Task: estimate the HSE06 result for UPt₂Al₃ (P6/mmm, #191) (remark: not the ground state; doubtful).
Answer: mean atomic volume 18 A^3/atom

Task: estimate the HSE06 result for PdCo₂Sn₄ (C2/m, #12) (biaxially strained by -0.8% in the (100) plane).
Answer: mean atomic volume 18 A^3/atom

Q: What does HSE06 give for BaPbAl₄S₈ (P422, #89) (biaxially strained by -1.5% in the (100) plane)?
A: The mean atomic volume is 24 A^3/atom.

Q: What does PBEsol give for Ba2HgSe2F2 (P-4m2)?
A: The mean atomic volume is 24 A^3/atom.

Task: estimate the PET-OMat-S+D3(BJ) (machine-learned potential) result for AlBiO₃ (C2/m, #12) (biaxially strained by +1% in the (001) plane).
Answer: mean atomic volume 12 A^3/atom

Task: estimate the PBEsol result for Zr₂AlB (R-3m, #166).
Answer: mean atomic volume 18 A^3/atom

Q: What does PBEsol give for DyCu2Ga2 (I4/mmm)?
A: The mean atomic volume is 17 A^3/atom.

Task: estimate the PBEsol result for CaC₂ (I4/mmm, #139) (biaxially strained by +3% in the (001) plane).
Answer: mean atomic volume 16 A^3/atom
When unstrained CaC2 (P-1) is measured, the volume is 16.32 Å³/atom (diffraction).